BaScIr6Si4 in P6/mmm
functional: DFT-PBEsol
cell length a: 5.583 Å
cell parameter along the c axis: 7.306 Å
ρ: 12.19 g/cm^3
mean nearest-neighbour distance: 2.548 Å
distance from scandium to the closest atom in its first coordination shell: 3.223 Å
distance from scandium to the furthest atom in its first coordination sphere: 3.653 Å

CoSe in Fm-3m, at 3 GPa
functional: DFT-PBEsol
cell length a: 4.813 Å
ρ: 8.215 g/cm^3
mean nearest-neighbour distance: 2.407 Å
experiment: CoSe (hexagonal, P63/mmc) at ambient pressure: density = 7.65 g/cm³ (298 K)

Zn3S2Se in I-4m2
functional: DFT-PBEsol
cell length a: 3.854 Å
cell parameter along the c axis: 16.34 Å
ρ: 4.642 g/cm^3
mean nearest-neighbour distance: 2.346 Å

CaNiP2O7 in P-1
functional: PBE+U
cell length a: 6.469 Å
lattice parameter b: 6.562 Å
cell parameter along the c axis: 6.711 Å
experiment: a = 6.433, b = 6.536, c = 6.515 Å (diffraction, on the paper's own axes)